Calculated properties

NaScSTe [R3m]
functional: DFT-PBE
remark: without LO-TO splitting
highest-frequency Γ mode without LO–TO splitting: 286 cm⁻¹

SnGeSi4O12 [C222]
functional: DFT (r2SCAN)
highest zone-center phonon frequency of the computed cell: 1251 cm⁻¹

NbW2Mo [Cmm2], (010) surface, 6.7 Å film
functional: DFT-PBEsol
workfunction: 4.8 eV

CaMg, (11-20) film, about 7 Å thick ({110} on the underlying cubic axes), with Sr for the outermost Ca
functional: DFT-PBE
workfunction: 2.3 eV

monoclinic ordered Sn0.25Si0.25Ge0.5SSe [#6]
functional: SevenNet-l3i5 (machine-learned potential)
remark: doubtful: it includes the strain energy of another functional's geometry
SnGeS2Se2–SiGeS2Se2 mixing energy (P21/m endmembers as reference): 12.43 meV atom⁻¹

Al4Ti, thin (001)-oriented layer, thickness ≈ 10 Å, indexed as {310} in the underlying cubic cell, Ni substituted for the outermost Al
functional: PBE+rVV10L
workfunction: 4.7 eV

orthorhombic ordered Sn0.5Si0.5O2 [#65], (010) surface, d_slab = 13.0 Å
functional: PBEsol+D3(BJ)
remark: doubtful: it includes the strain energy of another functional's geometry
specific surface energy: 1.6 J/m²

monoclinic BiSb3Se2Te4 [#8]
functional: MACE-MPA-0+D3(BJ) (machine-learned potential)
bulk modulus B: 34 GPa

cubic SnNi2Li [#225], (110) surface, d_slab = 10.6 Å
functional: DFT (r2SCAN)
specific surface energy: 1.1 J/m²

rhombohedral Cd2PI [#160], (11-20) surface, d_slab = 4.3 Å
functional: DFT-PBE
remark: doubtful: it includes the strain energy of another functional's geometry
specific surface energy: 0.2 J/m²

HfTi3O8 [Cm], N substituting for O (site 1 of 8), 1 in 24
functional: PBE+U
total magnetization of the cell: 1 Bohr magnetons
largest local spin magnetic moment μ_spin: 0.708 Bohr magnetons

hexagonal GaCaGe [#194], neutral Ge vacancy, 36-atom supercell, elemental reference states
functional: PET-OMAD-S (machine-learned potential)
defect formation energy: 1.5 eV

hexagonal AcBa3 [#194], neutral Ac vacancy, 24-atom simulation cell
functional: DFT (r2SCAN)
average DOS within approximately ±0.4 eV of the Fermi level: 1.743 states/eV per atom

tetragonal AlGa2PAs2 [#119], (100) surface, d_slab = 4.0 Å
functional: HSE06@PBE
calculated Eg^dir: 2.435 eV

tetragonal MoWN [#119], (100) surface, d_slab = 8.5 Å
functional: DFT-PBE
workfunction: 4.0 eV

trigonal Mg2BaSb2 [#164]
functional: HSE06+D3(BJ)
calculated bandgap: 1.4 eV

trigonal Nb2TaSi9C12 [#157]
functional: GFN1-xTB (tight binding)
average volume per atom: 12 Å³ per atom

L12 Pd3Au [Pm-3m]
functional: DFT-PBE
average DOS within approximately ±0.2 eV of the Fermi level: 1.271 states/eV per atom

AuAlTe2 [P3m1]
functional: PET-OMat-S (machine-learned potential)
remark: without LO-TO splitting
highest-frequency Γ mode without LO–TO splitting: 302 cm⁻¹

rhombohedral Al4CuPt [#166], neutral Al vacancy (4-fold site), 24-atom simulation cell
functional: AM05
average DOS within approximately ±0.4 eV of the Fermi level: 0.330 states/eV per atom

PtPdTe2S2, 2D slab
functional: RPBE
ionization potential: 4.8 eV

rhombohedral GaTe [#160], 2D slab, 1 layer thick
functional: r2SCAN+rVV10
calculated bandgap: 1.8 eV
experiment: GaTe (C2/m): band gap = 1.67 eV (nanostructure, 4 layers, room-temperature photoluminescence peak)

monoclinic ordered Zn1.5Cd0.5SnO4 [#6], neutral O self-interstitial, 28-atom supercell, elemental reference states
functional: SevenNet-0 (machine-learned potential)
defect formation energy: 1.5 eV

tetragonal ordered BaZr0.5Ti0.5O3 [#99], neutral O vacancy (next to 2 Zr), 30-atom simulation cell
functional: DFT-PBEsol
calculated largest gap near EF: 2.118 eV
calculated highest occupied to lowest unoccupied eigenvalue gap: 0.000 eV
experiment: undoped BaZr0.5Ti0.5O3 (alloy, Pm-3m): band gap = 3.3 eV (diffuse reflectance)

monoclinic ordered In0.5Ga0.25Al0.25N [#8]
functional: DFT-PBE
calculated largest gap near EF: 0.554 eV
calculated highest occupied to lowest unoccupied eigenvalue gap: 0.554 eV

rhombohedral GeSb2Se4 [#160], 2D slab, 1 layer thick
functional: rev-vdW-DF2
remark: doubtful
electron affinity χ: 5.7 eV

trigonal MoSnS2Se2 [#156], neutral Se on the Sn site (next to 6 Se), 36-atom supercell, elemental reference states
functional: r2SCAN+rVV10
defect formation energy: 0.8 eV

BaSrO2 [P4/mmm], (110) surface, 10.7 Å film
functional: DFT (r2SCAN)
ionization potential: 3.1 eV

trigonal Nb3NaK2S9 [#156]
functional: DFT (LDA)
remark: doubtful: it includes the strain energy of another functional's geometry
KNbS3–NaNbS3 mixing energy (R3m endmembers as reference): 0.078 meV atom⁻¹

GeSSe [P3m1], sheet, 2 layers
functional: PBE+D3(BJ)
nearest-neighbor distance averaged over all atoms: 2.480 Å
vertical distance between the top and bottom atoms: 8.734 Å
average layer spacing d_avg: 5.828 Å

CdHgSSe [P3m1], Sb substituting for Se, 1 in 9
functional: DFT-PBE
calculated highest occupied to lowest unoccupied eigenvalue gap: 0.000 eV

CuInF4 [C2/m], (100) surface, 3.4 Å film
functional: PET-MAD-S 1.6 (machine-learned potential)
specific surface energy: 1.1 J/m²